DFT results

r2SCAN meta-GGA run on GaP, (0001) thin film, about 13 Å thick finished: work function = 4.6 eV
HSE06@PBE run on CdIn2Se4(101) surface in I-42m, 5.3 Å film finished: calculated band gap = 2.1 eV [measured: bulk CdIn2Se4 (P-42m): band gap 1.55 eV (photocurrent spectral response in a photoelectrochemical cell)]
PET-OMAD-S (machine-learned potential) run on K4Ag2AsP in Amm2 finished: elastic Debye temperature = 206.0 K
HSE06 hybrid DFT run on zinc-blende TiC finished: calculated smallest direct gap = 1.135 eV